compound & space group & system & method & remark & theoretical band gap [eV] & observed \\
\hline
LiAlTe$_2$(110) surface & I$\bar{4}$2d & 15.7 Å film & HISS & - & 3.2 & - \\
Fr$_2$NiHF$_3$ & Fmm2 & - & HSE06 & - & 4.1 & - \\
MnGaSn & I4/mmm & - & PBEsol & - & 0.0 & - \\
U2SbN2 & I4/mmm & (101) surface, 7.3 Å film & HSE06 & doubtful & 0.3 & - \\
MgSc$_2$Ir & - & (110)-oriented film, about 9 Å thick (on the ordered crystal's own axes), with Ru for the outermost Ir & mBEEF & - & 0.0 & - \\
ScZrRuFe(110) surface & F$\bar{4}$3m & 6.7 Å film & HSE03 & - & 0.0 & - \\
Ba$_2$Ca$_3$Ag$_2$(001) surface & C2/m & 8.8 Å film & r2SCAN+SOC & - & 0.0 & - \\
LaSc$_5$Rh$_4$(101) surface & P4/mmm & 12.6 Å film & HSE06 & - & 0.0 & - \\
Cs$_2$Y$_2$S$_3$Te(11$\bar{2}$0) surface & P3m1 & 8.3 Å film & r²SCAN & - & 2.3 & - \\
V$_2$MnRu$_3$(101) surface & P4/mmm & 8.5 Å film & PBEsol & not the ground state & 0.0 & - \\
NbPd$_2$(110) surface & I4/mmm & 11.8 Å film & LDA (VWN) & - & 0.0 & - \\
Sn2Zr3Se8 & C2/m & - & HISS & - & 1.4 & - \\
wurtzite GaAs & P6$_3$mc & - & r2SCAN0 & - & 2.2 & GaAs (phase not stated): band gap 1.43 eV (near room temperature) \\
ordered SrSe$_{0.75}$Te$_{0.25}$ & Pmmm & - & HSE06 & - & 2.8 & - \\
V$_3$SiC(001) surface & Pnma & 22.2 Å film & HSE06 & - & 0.0 & - \\
Ag$_2$CdGeS$_4$ & Pmn2$_1$ & - & HSE06 & - & 1.8 & Ag2CdGeS4 (Pna21): band gap 2.32 eV (UV/vis/NIR diffuse reflectance) \\